| compound | space group | case | lab value | method | remark | result |
|---|---|---|---|---|---|---|
| Cr2MgO5 | Cmcm, no. 63 | - | - | PBEsol | - | formation energy -2.04 eV per atom |
| SbNbO4 | P2_1/c, no. 14 | - | SbNbO4 (stibiocolumbite, Pna21): refractive index = 2.3977 (at 589 nm, least principal value, natural mineral, may contain Ta) | PBEsol | - | mean electronic relative permittivity 6.165; long-wavelength refractive index (mean over directions) 2.483 |
| layered CoLiO2 | - | +1.2% uniaxial strain along [1-100] | unstrained CoLiO2 (R-3m): volume = 8.06 Å³/atom (diffraction) | SCAN+rVV10 | - | volume 7.9 Å³ per atom |
| Ca2NaPO | P4/mmm, no. 123 | - | - | PET-OMAD-S+D3(BJ) (machine-learned potential) | - | bulk modulus 70 GPa |
| VNi2Si3 | P-4m2, no. 115 | - | - | PBEsol | - | calculated band gap 0.00 eV |
| ordered Zr0.5Ti0.5S1.5Se0.5 | Cm, no. 8 | - | - | rVV10 | - | volume 22.1 Å³ per atom |
| K2Ta2SeS3 | P3m1 | - | - | r2SCAN | without LO-TO splitting | highest zone-center phonon 386 cm⁻¹ |
| ordered Cd0.8Mg0.2S0.8Se0.2 | R3m, no. 160 | - | - | PBEsol | - | formation energy -0.78 eV per atom |
| MoP | P-6m2, no. 187 | -1.5% biaxial strain in the (11-20) plane | unstrained MoP (P-6m2): highest zone-centre phonon = 409 cm⁻¹ (single crystal, Raman at room temperature) | PET-OMat-S (machine-learned potential) | without LO-TO splitting | highest zone-center phonon 416 cm⁻¹ |
| CdCa2Se2F2 | P-4m2, no. 115 | - | - | r2SCAN | without LO-TO splitting | highest zone-center phonon 336 cm⁻¹ |
| 1T-MnO2 | P-3m1, no. 164 | - | MnO2 (lambda, delithiated spinel, Fd-3m): highest zone-centre phonon = 640 cm⁻¹ (powder, ex situ Raman mapping) | BEEF-vdW | without LO-TO splitting | highest zone-center phonon 567 cm⁻¹ |
| PbCd2S3 | P6_3mc, no. 186 | - | - | PET-OMat-S (machine-learned potential) | - | formation energy -0.54 eV per atom |
| SnCuLa3Se7 | P6_3, no. 173 | -1.5% uniaxial strain along [11-20] | - | r2SCAN | - | lowest optical phonon at the zone centre (negative if imaginary) 36.47 cm⁻¹ |
| Tl3H2Br | Immm, no. 71 | at 1.5 GPa | - | LDA | - | density of states within about 0.2 eV of the Fermi level 0.217 states/eV per atom |
| ordered Cs0.5Na0.5ZnP | P4mm, no. 99 | - | - | PBEsol | - | lowest optical phonon at the zone centre (negative if imaginary) 64.12 cm⁻¹ |
| CdZn5Te5Se | Cm, no. 8 | - | - | PET-MAD-S 1.6 (machine-learned potential) | - | formation energy -0.61 eV per atom |
| Ir2CuAl | P4/mmm | - | - | PBEsol | without LO-TO splitting | highest zone-center phonon 323 cm⁻¹ |
| CrLiSe2 | R3m, no. 160 | - | - | PBEsol+SOC | - | largest spin moment on one atom 2.977 μB; largest orbital moment on one atom, in size 0.003 μB |
| Sn2Nb3S5Se5 | P3m1, no. 156 | - | - | HSE06+D3(BJ) | - | density of states within about 0.4 eV of the Fermi level 0.309 states/eV per atom |
| GaCu3Ti2 | P4/mmm, no. 123 | on the lattice of Ti2Ru3Ga | - | revTPSS | - | calculated band gap 0.00 eV |
| CrMo3Ru2 | R-3m | +1.2% biaxial strain in the (11-20) plane | - | r2SCAN+SOC | - | density of states within about 0.2 eV of the Fermi level 0.648 states/eV per atom; energy relative to the unstrained cell 5.905 meV/atom; mean in-plane stress, positive in tension 5.266 GPa |
| TaNbRu4Cu2 | I4/mmm | - | - | PBEsol | - | density of states within about 0.2 eV of the Fermi level 0.997 states/eV per atom; shear modulus (Hill average) 112.9 GPa; Young's modulus (Hill average) 296.4 GPa; elastic constant C11 417.0 GPa; elastic constant C12 135.0 GPa; elastic constant C13 232.9 GPa |
| ordered Hf0.5Zr0.5TaGe | I4mm, no. 107 | +1% uniaxial strain along [110] | - | r2SCAN+SOC | - | density of states within about 0.2 eV of the Fermi level 0.415 states/eV per atom; energy relative to the unstrained cell 1.856 meV/atom; uniaxial stress, positive in tension 3.140 GPa |
| AlAu2Ca | R-3m, no. 166 | - | - | PBEsol | - | lowest optical phonon at the zone centre (negative if imaginary) 83.29 cm⁻¹; resistivity from phonons at 300 K (in the basal plane) 8.817 μΩ cm; resistivity from phonons at 300 K (along c) 25.98 μΩ cm; electron-phonon coupling constant λ 0.471; electrons' mean free path at 300 K 9.286 nm |
| PbSbO2I | Cmcm | - | - | MACE-MPA-0+D3(BJ) (machine-learned potential) | - | volume 21.7 Å³ per atom |
| ZnCd6Se7 | R3m, no. 160 | - | - | PBEsol | - | hole mass (harmonic mean over directions) 0.152 m_e; shear modulus (Hill average) 16.38 GPa; Young's modulus (Hill average) 44.55 GPa; elastic constant C11 78.41 GPa; elastic constant C12 41.08 GPa |
| ordered AgGaS0.5Te1.5 | C2, no. 5 | - | - | HISS+SOC | - | lowest optical phonon at the zone centre (negative if imaginary) 35.96 cm⁻¹ |
| OsSrCs2O6 | Fm-3m, no. 225 | - | - | LDA | - | volume 16.0 Å³ per atom |
| KHI2 | I4/mcm, no. 140 | - | - | r2SCAN | - | lattice constant a 8.044 Å; lattice constant c 8.648 Å; density 3.489 g/cm³; mean distance to the nearest neighbour 2.357 Å |
| SnCdO2 | I-42d, no. 122 | - | - | OFR2 | - | density of states within about 0.2 eV of the Fermi level 0.157 states/eV per atom |
| WBaO4 | P2_1/m, no. 11 | - | - | HSE06 | - | calculated band gap 3.86 eV |
| ZnBaOS | P6_3mc, no. 186 | - | ZnBaOS (Cmcm): volume = 19.47 Å³/atom (240 K, diffraction) | PBEsol+D3(BJ) | - | volume 20.5 Å³ per atom |